Calculated properties

θ-TaN in P-6m2, hexagonal (uniaxial strain ε = +3% along [0001]) was studied in r²SCAN, where its DOS near E_F (about ±0.2 eV) equals 0.027 states/eV per atom, its energy difference ΔE with respect to the unstrained lattice equals 23.31 meV per atom and its uniaxial stress (+ tensile, − compressive) equals 22.75 GPa. Measurements on Na (Im-3m) find a volume of 37.98 Å³/atom (78 K, diffraction). Within GGA-PBEsol, bcc Na is found to have a volume per atom of 36.3 Å3/atom.